DFT results

With optB86b-vdW, we obtain for lanthanum copper oxyselenide (space group P4/nmm) a formation energy per atom of -2.11 eV per atom.
With optB88-vdW, we obtain for UAl3 (space group Pm-3m) a formation energy per atom of -0.19 eV per atom. As measured, UAl3 (Pm-3m) has a formation enthalpy of -108 kJ/mol (L12, 298 K).
Calculations on Cs2MgSn3Se8 (space group P212121) with PBE+D3 yield a formation energy per atom of -0.73 eV per atom.
With revTPSS, we obtain for Ba2BiInSe5 (space group Cmc21) a formation energy per atom of -1.31 eV per atom.
Calculations on BaS5Sn2 (space group Pccn) with BLYP yield a formation energy per atom of -0.82 eV per atom.
With r²SCAN, corrected for spin-orbit coupling, we obtain for pyrochlore O7Sn2Ta2 a formation energy per atom of -2.35 eV per atom.
With PBE+D3, we obtain for 3R-indium monoselenide a formation energy per atom of -0.48 eV per atom. In the lab, InSe (R3m) shows a formation enthalpy of -118 kJ/mol (at 298 K).
With r²SCAN, we obtain for Ge2Na2S6Zn (space group Cc) a formation energy per atom of -0.84 eV per atom.
Calculations on Cu2Mg Laves phase with PBEsol yield a formation energy per atom of -0.13 eV per atom. Experiment gives it a formation enthalpy of -35 kJ/mol, or -0.121 eV/atom (C15).
Calculations on cubic perovskite rubidium calcium fluoride with revPBE+D3 yield a formation energy per atom of -3.48 eV per atom.
With PET-MAD (a learned potential that was trained on r²SCAN), at its own relaxed structure and not DFT's, we obtain for tetragonal strontium molybdate a formation energy per atom of -2.77 eV per atom. As measured, it has a formation enthalpy of -1561.1 kJ/mol (298 K).
Calculations on Pt3Tm (space group Pm-3m) with LDA yield a formation energy per atom of -1.13 eV per atom. When it is measured, the formation enthalpy is -364.4 kJ/mol (powder, direct synthesis calorimetry).